Crystal & Space group & Theory & Result & experiment \\
\hline
Ge3MoN3 & P4/nmm & r2SCAN meta-GGA & density 5.20 g/cm³; energy above competing phases 347 meV/atom; cohesive energy 4.43 eV/atom; states at Fermi level 0.35 per eV per atom & - \\
sederholmite (NiSe) & - & r2SCAN+rVV10 & volume 15.9 Å³/atom & volume = 15.55 Å³/atom (diffraction) \\
NiPd2 & Pnma & r2SCAN meta-GGA & density 10.90 g/cm³; cohesive energy 4.28 eV/atom; states at Fermi level 0.71 per eV per atom & - \\
V(AsO4)F & P2/c & r2SCAN+U+rVV10 & formation energy -1.99 eV/atom & - \\
Lu2VO5 & C2/c & r2SCAN+U & calculated least direct gap 1.21 eV & - \\
Cr2CoGa & Pmma & r2SCAN meta-GGA & density 7.85 g/cm³; energy above competing phases 12 meV/atom; cohesive energy 3.72 eV/atom; states at Fermi level 0.22 per eV per atom & - \\
AgAuCF6 & P-1 & r2SCAN+rVV10 & formation energy -1.54 eV/atom & - \\
Ga2Te3 & Imm2 & HSE06 hybrid DFT & calculated band gap 0.95 eV & Ga2Te3 (sphalerite type, F-43m): band gap = 1.1 eV \\
Sr2HfZn & I4/mmm & r2SCAN meta-GGA & largest atomic moment 1.19 μB; magnetisation 0.00 T; size of the spin polarisation at Fermi level 0.00 % & - \\
K7P3 & P6_3/mmc & r2SCAN+rVV10 & volume 31.8 Å³/atom & - \\
Cu5FeRh6O13 & P3m1 & r2SCAN+U & calculated band gap 0.79 eV & - \\
Bi4As2S3 & P4/mmm & r2SCAN+rVV10 & density 7.74 g/cm³; energy above competing phases 331 meV/atom; cohesive energy 2.78 eV/atom; states at Fermi level 0.79 per eV per atom & - \\